DFT results

| formula | symmetry | case | functional | result | experimental value |
|---|---|---|---|---|---|
| Mo<sub>4</sub>S<sub>5</sub>TeSe<sub>2</sub> | Pm, No. 6 | - | PBE+D3(BJ) | ρ 6.159 g/cm³; average nearest-neighbour interatomic distance 2.447 Å; a 5.566 Å; b-axis lattice constant 3.220 Å; unit cell dimension c 12.48 Å; cell angle beta (conventional cell) 90.65 ° | - |
| TaN | P-62m | (10-10) surface, 15.1 Å film | PBE | surface energy γ 3.27 J m⁻² | - |
| Mo<sub>2</sub>W<sub>2</sub>S<sub>5</sub>Se<sub>3</sub> | P3m1, No. 156 | neutral antisite W on the Mo sublattice (site 1 of 2), 36-atom cell, from the pure elements | PET-OMat-S+D3(BJ) (machine-learned potential) | ΔE<sub>f</sub> 0.19 eV | - |
| hexagonal GaP | - | (10-10) slab, 13.3 Å film | PBE | EA 3.87 eV | GaP (cubic, F-43m): electron affinity 3.8 eV |
| CuLaOS | P4/nmm, No. 129 | As dopant on a S site, 12.5% As | PBE | a 4.004 Å; unit cell dimension c 8.623 Å; mean dopant-site bond length (CN = 4) 2.438 Å; ΔV/V (per-atom volumes) 1.227 % | - |
| Ti4HfRuC2N4 | C2 | - | r2SCAN | average nearest-neighbor distance around Hf (CN = 6) 2.199 Å; average nearest-neighbor distance around Ru (CN = 6) 2.194 Å | - |
| Cu<sub>2</sub>ClBr | Pmc2<sub>1</sub>, No. 26 | (010) slab, 13.2 Å film | LDA | ionisation energy 5.38 eV | - |
| Sn<sub>2</sub>SSe | Pmc2<sub>1</sub>, No. 26 | two-dimensional (2D) nanosheet, 3 layers | rev-vdW-DF2 | cleavage energy E<sub>cl</sub> 0.49 J m⁻² | - |
| B2 CsBr | - | - | PBEsol | a 4.234 Å; ρ 4.654 g/cm³; average nearest-neighbour interatomic distance 3.667 Å; closest atom–atom distance 3.667 Å | a = 4.29 Å (cubic CsCl type, quoted experimental value), density 4.44 g/cm³ (Tl-activated scintillator) |
| Ga4TeSeS2 | P3m1 | - | r2SCAN+D3(BJ)-ATM | volume 24.6 Å³/atom | - |
| GaIn<sub>2</sub>AlP<sub>4</sub> | P-42m, No. 111 | - | PET-OMat-S+D3(BJ) (machine-learned potential) | E<sub>f</sub> -0.32 eV/atom | - |
| Ni | - | (001)-oriented slab, about 9 Å thick | PBE | work function φ 4.95 eV | - |